Calculated properties

a learned potential, on a structure that the potential relaxed and DFT didn't predicts that NaLi3Bi2 [#194] has a volume by a learned potential, on a structure that it relaxed and DFT didn't of 22.93 Å³ per atom, a formation energy by a learned potential, on a structure that it relaxed and DFT didn't of -0.499 eV per atom and an energy above rivals by a learned potential, on a structure that it relaxed and DFT didn't of 48 meV per atom.

a learned potential, on a structure that the potential relaxed and DFT didn't gives Zr3NbBe3Si3 [Amm2] a volume by a learned potential, on a structure that it relaxed and DFT didn't of 14.76 Å³ per atom, a formation energy by a learned potential, on a structure that it relaxed and DFT didn't of -0.704 eV per atom and an energy above rivals by a learned potential, on a structure that it relaxed and DFT didn't of 15 meV per atom.

a learned potential, on a structure that the potential relaxed and DFT didn't predicts that TaBeSi [#187] has a volume by a learned potential, on a structure that it relaxed and DFT didn't of 12.67 Å³ per atom, a formation energy by a learned potential, on a structure that it relaxed and DFT didn't of -0.289 eV per atom and an energy above rivals by a learned potential, on a structure that it relaxed and DFT didn't of 152 meV per atom.

a learned potential, on a structure that the potential relaxed and DFT didn't gives Nd3NbAs5 [P63/mcm] a volume by a learned potential, on a structure that it relaxed and DFT didn't of 21.45 Å³ per atom, a formation energy by a learned potential, on a structure that it relaxed and DFT didn't of -1.267 eV per atom and an energy above rivals by a learned potential, on a structure that it relaxed and DFT didn't of 90 meV per atom.

a learned potential, on a structure that the potential relaxed and DFT didn't gives HfTiCu [Fmmm] a volume by a learned potential, on a structure that it relaxed and DFT didn't of 17.02 Å³ per atom, a formation energy by a learned potential, on a structure that it relaxed and DFT didn't of 0.006 eV per atom and an energy above rivals by a learned potential, on a structure that it relaxed and DFT didn't of 119 meV per atom.

a learned potential, on a structure that the potential relaxed and DFT didn't predicts that V3Os5B2 [#127] has a volume by a learned potential, on a structure that it relaxed and DFT didn't of 12.31 Å³ per atom, a formation energy by a learned potential, on a structure that it relaxed and DFT didn't of -0.278 eV per atom and an energy above rivals by a learned potential, on a structure that it relaxed and DFT didn't of 115 meV per atom.

a learned potential, on a structure that the potential relaxed and DFT didn't gives LiYO4 [#70] a volume by a learned potential, on a structure that it relaxed and DFT didn't of 11.54 Å³ per atom, a formation energy by a learned potential, on a structure that it relaxed and DFT didn't of -2.106 eV per atom and an energy above rivals by a learned potential, on a structure that it relaxed and DFT didn't of 128 meV per atom.

a learned potential, on a structure that the potential relaxed and DFT didn't gives Nd2TiN2S2 [#139] a volume by a learned potential, on a structure that it relaxed and DFT didn't of 16.36 Å³ per atom, a formation energy by a learned potential, on a structure that it relaxed and DFT didn't of -2.023 eV per atom and an energy above rivals by a learned potential, on a structure that it relaxed and DFT didn't of -18 meV per atom.

a learned potential, on a structure that the potential relaxed and DFT didn't gives LiHgB3O6 [#2] a volume by a learned potential, on a structure that it relaxed and DFT didn't of 12.60 Å³ per atom, a formation energy by a learned potential, on a structure that it relaxed and DFT didn't of -2.248 eV per atom and an energy above rivals by a learned potential, on a structure that it relaxed and DFT didn't of 68 meV per atom.

a learned potential, on a structure that the potential relaxed and DFT didn't gives BAsO4 (boron arsenate) [#220] a volume by a learned potential, on a structure that it relaxed and DFT didn't of 12.02 Å³ per atom, a formation energy by a learned potential, on a structure that it relaxed and DFT didn't of -1.889 eV per atom and an energy above rivals by a learned potential, on a structure that it relaxed and DFT didn't of 82 meV per atom. As measured, BAsO4 (P3121) has a volume of 10.25 Å³/atom (diffraction).

a learned potential, on a structure that the potential relaxed and DFT didn't gives ScCuP2 [#11] a volume by a learned potential, on a structure that it relaxed and DFT didn't of 14.89 Å³ per atom, a formation energy by a learned potential, on a structure that it relaxed and DFT didn't of -0.865 eV per atom and an energy above rivals by a learned potential, on a structure that it relaxed and DFT didn't of 14 meV per atom.

a learned potential, on a structure that the potential relaxed and DFT didn't gives CuPCl8 [#15] a volume by a learned potential, on a structure that it relaxed and DFT didn't of 27.76 Å³ per atom, a formation energy by a learned potential, on a structure that it relaxed and DFT didn't of -0.627 eV per atom and an energy above rivals by a learned potential, on a structure that it relaxed and DFT didn't of 62 meV per atom.

a learned potential, on a structure that the potential relaxed and DFT didn't gives Sc3Al3Ge2B [#189] a volume by a learned potential, on a structure that it relaxed and DFT didn't of 16.09 Å³ per atom, a formation energy by a learned potential, on a structure that it relaxed and DFT didn't of -0.523 eV per atom and an energy above rivals by a learned potential, on a structure that it relaxed and DFT didn't of 124 meV per atom.

a learned potential, on a structure that the potential relaxed and DFT didn't gives LiPd2Cu [#166] a volume by a learned potential, on a structure that it relaxed and DFT didn't of 13.37 Å³ per atom, a formation energy by a learned potential, on a structure that it relaxed and DFT didn't of -0.240 eV per atom and an energy above rivals by a learned potential, on a structure that it relaxed and DFT didn't of 64 meV per atom.

a learned potential, on a structure that the potential relaxed and DFT didn't gives Sn3Sb5Te2 [R-3m] a volume by a learned potential, on a structure that it relaxed and DFT didn't of 29.22 Å³ per atom, a formation energy by a learned potential, on a structure that it relaxed and DFT didn't of -0.085 eV per atom and an energy above rivals by a learned potential, on a structure that it relaxed and DFT didn't of 46 meV per atom.

a learned potential, on a structure that the potential relaxed and DFT didn't gives KTl5 [#216] a volume by a learned potential, on a structure that it relaxed and DFT didn't of 30.37 Å³ per atom, a formation energy by a learned potential, on a structure that it relaxed and DFT didn't of -0.024 eV per atom and an energy above rivals by a learned potential, on a structure that it relaxed and DFT didn't of 53 meV per atom.

a learned potential, on a structure that the potential relaxed and DFT didn't gives LaRhHgPb [#216] a volume by a learned potential, on a structure that it relaxed and DFT didn't of 22.93 Å³ per atom, a formation energy by a learned potential, on a structure that it relaxed and DFT didn't of -0.383 eV per atom and an energy above rivals by a learned potential, on a structure that it relaxed and DFT didn't of 222 meV per atom.

a learned potential, on a structure that the potential relaxed and DFT didn't gives YRuH3 [#221] a volume by a learned potential, on a structure that it relaxed and DFT didn't of 9.45 Å³ per atom, a formation energy by a learned potential, on a structure that it relaxed and DFT didn't of -0.453 eV per atom and an energy above rivals by a learned potential, on a structure that it relaxed and DFT didn't of 94 meV per atom.

a learned potential, on a structure that the potential relaxed and DFT didn't gives NaZn2Sn2 [#122] a volume by a learned potential, on a structure that it relaxed and DFT didn't of 25.18 Å³ per atom, a formation energy by a learned potential, on a structure that it relaxed and DFT didn't of 0.174 eV per atom and an energy above rivals by a learned potential, on a structure that it relaxed and DFT didn't of 297 meV per atom.

a learned potential, on a structure that the potential relaxed and DFT didn't gives LiNbAu2 [#225] a volume by a learned potential, on a structure that it relaxed and DFT didn't of 16.19 Å³ per atom, a formation energy by a learned potential, on a structure that it relaxed and DFT didn't of -0.124 eV per atom and an energy above rivals by a learned potential, on a structure that it relaxed and DFT didn't of 190 meV per atom.

a learned potential, on a structure that the potential relaxed and DFT didn't gives MoAlB3 [Cmcm] a volume by a learned potential, on a structure that it relaxed and DFT didn't of 9.06 Å³ per atom, a formation energy by a learned potential, on a structure that it relaxed and DFT didn't of -0.177 eV per atom and an energy above rivals by a learned potential, on a structure that it relaxed and DFT didn't of 106 meV per atom.

a learned potential, on a structure that the potential relaxed and DFT didn't gives NaH [P63/mmc] a volume by a learned potential, on a structure that it relaxed and DFT didn't of 16.25 Å³ per atom, a formation energy by a learned potential, on a structure that it relaxed and DFT didn't of -0.241 eV per atom and an energy above rivals by a learned potential, on a structure that it relaxed and DFT didn't of 30 meV per atom. Experiment gives NaH (Fm-3m) a volume of 14.53 Å³/atom (diffraction). Experiment gives NaH (rock-salt, Fm-3m) a formation enthalpy of -56.3 kJ/mol (298 K).

a learned potential, on a structure that the potential relaxed and DFT didn't gives Pb3Bi2O3 [#11] a volume by a learned potential, on a structure that it relaxed and DFT didn't of 25.79 Å³ per atom, a formation energy by a learned potential, on a structure that it relaxed and DFT didn't of -0.767 eV per atom and an energy above rivals by a learned potential, on a structure that it relaxed and DFT didn't of 81 meV per atom.

a learned potential, on a structure that the potential relaxed and DFT didn't gives Na4Mg4AlBi5 [#9] a volume by a learned potential, on a structure that it relaxed and DFT didn't of 28.18 Å³ per atom, a formation energy by a learned potential, on a structure that it relaxed and DFT didn't of -0.381 eV per atom and an energy above rivals by a learned potential, on a structure that it relaxed and DFT didn't of 52 meV per atom.